DFT results

CaZn2N2 (space group P-3m1)
functional: vdW-DF3-opt2
length of lattice vector a: 3.441 Å
c-axis length: 5.972 Å
experimental value: a = 3.464, c = 6.01 Å (powder X-ray diffraction)

tetragonal ADA (ADA)
functional: r2SCAN+D4
heat of formation: -1.0 eV atom⁻¹
experimental value: formation enthalpy = -1059.8 kJ/mol (single crystal, 298.15 K)

Ta4AlC3 MAX phase
functional: MS2
B0: 255 GPa
experimental value: bulk modulus = 260 GPa

CsPbI2Br (space group Pnma, no. 62)
functional: HSE06+D3
heat of formation: -1.2 eV atom⁻¹

lithium trivanadate (LiV3O8) (space group P21/m, no. 11)
functional: r2SCAN+rVV10
heat of formation: -2.5 eV atom⁻¹

BaEu2ZnO5 (space group Pnma, no. 62)
functional: PBE0
atomic volume: 14 A^3/atom
experimental value: volume = 14.48 Å³/atom (diffraction)

diamond-cubic germanium
functional: vdW-DF2
remark: without LO-TO splitting
maximum zone-center phonon frequency (no LO-TO splitting): 239 cm-1
experimental value: highest zone-centre phonon = 300.5 cm⁻¹ (diamond cubic, 300 K, micro-Raman spectroscopy)

θ-copper dialuminide
functional: r2SCAN+D3
length of lattice vector a: 5.959 Å
c-axis length: 4.772 Å
experimental value: a = 6.052, c = 4.87 Å (tetragonal)

RbSn2Br5 (space group I4/mcm, no. 140)
functional: HSE06+D3
heat of formation: -1.1 eV atom⁻¹

rock-salt lanthanum nitride (space group Fm-3m, no. 225)
functional: vdW-DF2
heat of formation: -1.5 eV atom⁻¹
experimental value: formation enthalpy = -72 kcal/mol (NaCl type)

ferric oxychloride (FeOCl) (space group Pmmn, no. 59)
functional: B3LYP
remark: it relaxed far from the starting structure; in its own antiferromagnetic order
magnetic moment per atom: 0.0 Bohr magnetons per atom

cubic germanium monotelluride
functional: r2SCAN+rVV10
cohesive energy per atom: 3.30 eV atom⁻¹
experimental value: GeTe (R3m): cohesive energy = 589 kJ/mol (heats of formation)

Sc5Pb3 (space group P63/mcm, no. 193)
functional: HSEsol
magnetic moment per atom: 0.0 Bohr magnetons per atom

NdIr2 (space group Fd-3m, no. 227)
functional: PBE0
heat of formation: -0.8 eV atom⁻¹
experimental value: formation enthalpy = -203 kJ/mol (give or take 0.016, by direct synthesis calorimetry)

sodium magnesium fluoride (NaMgF3) (space group Pnma, no. 62)
functional: revPBE
atomic volume: 12 A^3/atom
experimental value: volume = 11.18 Å³/atom (293 K, diffraction)

B33 HfPt (space group Cmcm)
functional: SCAN
atomic volume: 18 A^3/atom
experimental value: HfPt (Pm-3m): volume = 16.85 Å³/atom (diffraction)